DFT results

We ran hybrid DFT (HSE06) on PbFe2P4O14 in P-1 (remark: not the ground state) and found that its a-axis length is 4.843 Å, its b lattice parameter is 7.119 Å and its lattice parameter c is 7.943 Å. In experiments on it, a = 4.785, b = 7.097, c = 7.851 Å (single crystal, 298 K, single-crystal X-ray diffraction, on the paper's own axes).